Calculated properties

HSE06 predicts that SnGeTe2 (Pm) has a calculated least direct gap of 0.25 eV.

HSE06 predicts that Pb5SnO8 (P2/m) has a calculated least direct gap of 2.26 eV.

r2SCAN predicts that BaSrY2S5 (Pbam) has a calculated least direct gap of 1.89 eV.

HSE06 gives Ta2MoO8 (Cm) a calculated least direct gap of 2.85 eV.

r2SCAN predicts that ScInN2 (P2/m) has a calculated least direct gap of 0.66 eV.

HSE06 gives CaBeO2 (I-42d) a calculated least direct gap of 6.74 eV.

HSE06 predicts that LiMgIrH6 (F-43m) has a calculated least direct gap of 5.27 eV and a calculated band gap with spin-orbit coupling of 4.50 eV.

HSE06 gives Li3MgBe2P3 (I4mm) a calculated least direct gap of 1.99 eV.

HSE06 gives agricolaite (K4UO2(CO3)3) a calculated least direct gap of 4.40 eV, a density of 3.42 g/cm³ and an energy above competing phases of -73 meV/atom. Experiment gives K4UO2(CO3)3 (C2/c) a density of 3.531 g/cm³ (agricolaite, calculated from X-ray cell, X-ray density).

HSE06 predicts that Tl9BiTe6 (I4/m) has a calculated least direct gap of 0.89 eV.

HSE06 gives Be4SiC3 (I-4m2) a calculated least direct gap of 2.60 eV.

HSE06 predicts that Zn2V2O7 (P-1) has a calculated least direct gap of 3.80 eV.

HSE06 gives spherocobaltite (CoCO3) a calculated least direct gap of 4.72 eV.

r2SCAN+U gives CrV2O2F4 (Pmn21) a calculated least direct gap of 0.22 eV.

r2SCAN+U predicts that VO2 (C2/c) has a calculated least direct gap of 1.02 eV.

r2SCAN+rVV10 gives BiPtGaSe4 (C2/m) (spin polarization neglected) a calculated least direct gap of 0.71 eV.

HSE06 predicts that In6As10O23 (Cm) has a calculated least direct gap of 2.49 eV and a calculated band gap with spin-orbit coupling of 2.38 eV.

r2SCAN gives BaRu2O5 (P63mc) a calculated least direct gap of 0.21 eV.

HSE06 predicts that GaAlO3 (Pna21) has a calculated least direct gap of 5.45 eV. Experimentally, GaAlO3 (alloy, R-3c) has a band gap of 6.45 eV (film, XPS energy-loss onset).

HSE06 gives Bi2Mn2O3Se2 (I4/mmm) a calculated least direct gap of 1.78 eV, a density of 7.88 g/cm³ and an energy above competing phases of 106 meV/atom.

r2SCAN predicts that Ca2Ag2SiO5 (P-1) has a calculated least direct gap of 1.73 eV.

r2SCAN gives KBaNiIrO6 (C2/m) a calculated least direct gap of 0.71 eV.

r2SCAN+rVV10 gives SnSF2 (P4/nmm) a calculated least direct gap of 2.98 eV.

r2SCAN+U predicts that Bi2FeCrO6 (R3) has a calculated least direct gap of 1.85 eV. Experimentally, Bi2FeCrO6 (alloy, R3c) has a band gap of 2.7 eV (film, optical transmission).

HSE06 gives K2Ba3Nb2Re2O13 (Amm2) a calculated least direct gap of 1.37 eV.

HSE06 predicts that Rb4MoS5 (P21) has a calculated least direct gap of 1.14 eV and a calculated band gap with spin-orbit coupling of 1.02 eV.

r2SCAN+U gives Mn6Fe17O32 (C2/m) a calculated least direct gap of 0.55 eV.

r2SCAN+rVV10 predicts that TaS3 (P-1) has a calculated least direct gap of 0.60 eV. Experimentally, TaS3 (orthorhombic, C2221) has a band gap of 0.14 eV (Peierls gap 2Δ of the charge-density-wave state).

r2SCAN+rVV10 predicts that Au2S (Pn-3m) has a calculated least direct gap of 2.31 eV.

HSE06 gives Y2Pd2O7 (Fd-3m) a calculated least direct gap of 2.97 eV and a calculated band gap with spin-orbit coupling of 2.65 eV.

r2SCANh predicts that LiMoS2 (P-1) has a calculated least direct gap of 1.65 eV, a density of 4.53 g/cm³ and an energy above competing phases of 15 meV/atom.

HSE06 gives Ba2La4Al3Ti2WO18 (P1) a calculated least direct gap of 1.31 eV, a density of 6.87 g/cm³ and an energy above competing phases of 103 meV/atom.